First-principles data

compound, space group, system, theory, remark, result, measured
HfSe5, No. 63, -, r2SCAN+D4, -, bulk modulus B0 28 GPa, -
K2Sc6Se3S6(0001) slab, No. 162, -, r²SCAN, -, E_vac − EF 1.14 eV, -
Sc4Os3In, No. 123, -, r²SCAN, -, density 10.18 g/cc; formation energy with respect to competing phases 43 meV/atom; cohesive energy per atom 5.83 eV atom⁻¹; DOS(EF) 0.57 per eV per atom, -
Hf5TaPt6In4Sb2, No. 5, -, r²SCAN, -, formation energy per atom -0.91 eV atom⁻¹, -
Ti10Si3B17, No. 63, -, GGA-PBEsol, -, formation energy per atom -1.02 eV atom⁻¹, -
Mo2SiSe2S4(130) slab, No. 35, -, r2SCAN+rVV10, -, surface energy γ 0.96 J/m^2, -
Y2AuAlO5, No. 157, -, r²SCAN, -, total magnetic moment per atom 0.00 Bohr magnetons per atom, -
half-Heusler LiInSn, -, -, r²SCAN, -, formation energy per atom -0.30 eV atom⁻¹, -
CuBS2, I-42d, -, B3LYP, -, theoretical band gap Eg 3.40 eV, "band gap 3.61 eV (powder, UV-Vis diffuse reflectance)"
K3WS4, Pnma, -, r²SCAN, -, mean atomic volume 28.9 Å^3/atom, -
Sc2Zr3WN6, C2/m, -, r²SCAN, -, total magnetic moment per atom 0.00 Bohr magnetons per atom, -
Mn2GeO6, No. 65, -, r²SCAN, -, max. atomic moment 2.42 μ_B; magnetic polarization J 0.00 T; FM stabilisation energy against the most favourable competing order -42 meV per magnetic atom, -
Sr3AsN, Pnma, (010) surface, r²SCAN, may be polar, surface energy γ 0.89 J/m^2, -
Ba19Se21, P-1, -, r2SCAN+rVV10, -, density 4.94 g/cc; formation energy with respect to competing phases 50 meV/atom; cohesive energy per atom 4.71 eV atom⁻¹, -
La2SiO(01-15) slab, No. 166, -, r²SCAN, -, surface energy γ 0.52 J/m^2, -
Rb2Mo3O10, No. 62, -, r2SCAN+U+rVV10, -, average surface energy of the equilibrium crystal shape 0.35 J/m^2; fraction of the Wulff shape covered by the predominant {hkl} family 56 %; flatness of the minimum-surface-energy crystal shape 1.28; elongation ratio of the Wulff shape 1.58; sphericity of the Wulff shape 0.86; 5 nm particle formation energy -2.012 eV atom⁻¹, -